| Crystal | Space group | Case | Theory | Remark | Result | expt. |
|---|---|---|---|---|---|---|
| rhombohedral ordered Ga₀.₈₇₅Al₀.₁₂₅P₀.₂₅As₀.₇₅ | R3 | - | LDA | doubtful: it includes the strain energy of another functional's geometry | formation energy -0.23 eV per atom | - |
| Sn3S4Se2 | P3m1 | - | LDA | doubtful: it includes the strain energy of another functional's geometry | formation energy -0.43 eV per atom | - |
| rhombohedral SrSn₂As₂ | R3̄m | - | PBEsol | - | volume 27.1 Å³ per atom | volume = 27.27 Å³/atom (diffraction) |
| tetragonal CoFe | P4/mmm | at the lattice parameters of CoPt | r2SCAN | - | net magnetic moment 2.43 μB per atom | unstrained CoFe (ordered CsCl type, Pm-3m): saturation moment per atom = 2.5 μB (298 K, atomically ordered, approximate value) |